crystal, symmetry, case, theory, result, measured
RbAuF4, P4/mmm, at 5 GPa, r²SCAN, lattice constant a 4.156 Å; lattice constant c 6.163 Å; density 5.590 g/cm³; mean distance to the nearest neighbour 2.199 Å; longest distance from Au to its first shell of neighbours 2.078 Å; change in volume -7.824 %, "RbAuF4 (KBrF4 type, I4/mcm) at ambient pressure: density = 5.25 g/cm³ (powder, X-ray density)"
Mg7CuO8, R-3m, -, r²SCAN, lattice constant a 2.970 Å; lattice constant c 58.14 Å; density 4.056 g/cm³; mean distance to the nearest neighbour 2.095 Å; shortest distance from O to its first shell of neighbours 2.077 Å; longest distance from O to its first shell of neighbours 2.124 Å, -
CoMnRhSi, No. 216, -, PBEsol, lattice constant a 5.761 Å; density 8.508 g/cm³; mean distance to the nearest neighbour 2.494 Å; shortest distance from Si to its first shell of neighbours 2.494 Å; longest distance from Si to its first shell of neighbours 2.494 Å, -
Co4FePt8, No. 12, at 8 GPa, PBEsol, lattice constant a 8.372 Å; lattice constant b 3.752 Å; lattice constant c 10.94 Å; density 17.96 g/cm³; mean distance to the nearest neighbour 2.591 Å; mean distance from the Pt site to its 12 nearest neighbours 2.657 Å, -
Au2GeSe3, No. 36, (100)-plane biaxial strain: +1.5%, r²SCAN+D3(BJ), lattice constant a 11.49 Å; lattice constant b 8.358 Å; lattice constant c 6.449 Å; density 7.542 g/cm³; mean distance to the nearest neighbour 2.394 Å; shortest distance from Au to its first shell of neighbours 2.436 Å, -
PoYb, No. 225, -, r²SCAN, lattice constant a 6.463 Å; density 9.399 g/cm³; mean distance to the nearest neighbour 3.232 Å, "a = 6.542 Å (NaCl type, 298 K)"
AgCuIn2Te4, No. 121, -, r²SCAN, lattice constant a 6.368 Å; lattice constant c 12.66 Å; density 5.897 g/cm³; mean distance to the nearest neighbour 2.667 Å, -
C4H12CuN2O4, No. 14, at 1 GPa, HSE06+D3, lattice constant a 5.309 Å; lattice constant b 10.12 Å; lattice constant c 7.037 Å; density 1.968 g/cm³; mean distance to the nearest neighbour 1.147 Å; shortest distance from Cu to its first shell of neighbours 1.962 Å, "C4H12CuN2O4 (P21/c): a = 5.452, b = 10.22, c = 7.518 Å (single crystal, 295 K, single-crystal X-ray diffraction, on the paper's own axes)"
tetragonal BaTiO3, P4mm, -2.4% uniaxial strain along [110], PBEsol, lattice constant a 3.917 Å; density 6.162 g/cm³; mean distance to the nearest neighbour 2.069 Å; shortest distance from Ti to its first shell of neighbours 1.839 Å; mean transverse strain 0.876 %, "unstrained BaTiO3 (tetragonal perovskite (E2_1), P4mm): a = 4, c = 4.03 Å; unstrained BaTiO3 (tetragonal, P4mm): density = 6.06 g/cm³ (single crystal, 299 K)"
As2BiCd4K4Sb, No. 107, (110)-plane biaxial strain: -3.6%, HSE06, lattice constant a 6.619 Å; lattice constant c 15.85 Å; density 5.204 g/cm³; mean distance to the nearest neighbour 3.034 Å; shortest distance from K to its first shell of neighbours 3.417 Å; longest distance from K to its first shell of neighbours 3.783 Å, -
C3HfNTa4, No. 8, "ε_[100] = +1%, uniaxial", r²SCAN, lattice constant a 10.07 Å; lattice constant b 4.441 Å; lattice constant c 7.085 Å; density 14.21 g/cm³; mean distance to the nearest neighbour 2.156 Å; shortest distance from Ta to its first shell of neighbours 2.124 Å, -
Pt2RuSi5Ti, No. 156, "ε_[0001] = +1.5%, uniaxial", r²SCAN, lattice constant a 3.983 Å; lattice constant c 10.46 Å; density 7.849 g/cm³; mean distance to the nearest neighbour 2.466 Å; shortest distance from Pt to its first shell of neighbours 2.481 Å; longest distance from Pt to its first shell of neighbours 2.635 Å, -
W2VSe4Te2, P3m1, -3% biaxial strain in the (0001) plane, rVV10, lattice constant a 3.322 Å; lattice constant c 21.16 Å; density 8.128 g/cm³; mean distance to the nearest neighbour 2.612 Å; shortest distance from V to its first shell of neighbours 2.698 Å; longest distance from V to its first shell of neighbours 2.700 Å, -
Hf4LaO14Y3, No. 166, (0001)-plane biaxial strain: -1%, HSE06, lattice constant a 7.351 Å; lattice constant c 18.32 Å; density 7.809 g/cm³; mean distance to the nearest neighbour 2.105 Å; shortest distance from Y to its first shell of neighbours 2.225 Å; longest distance from Y to its first shell of neighbours 2.525 Å, -
O6SrTeZr, No. 149, -, HSE06, lattice constant a 5.399 Å; lattice constant c 5.302 Å; density 4.993 g/cm³; mean distance to the nearest neighbour 2.013 Å, -
Cd4Cu2OS5, No. 12, at 5 GPa, PBEsol, lattice constant a 5.420 Å; lattice constant b 13.86 Å; lattice constant c 5.429 Å; density 6.226 g/cm³; mean distance to the nearest neighbour 2.280 Å; shortest distance from S to its first shell of neighbours 2.251 Å, -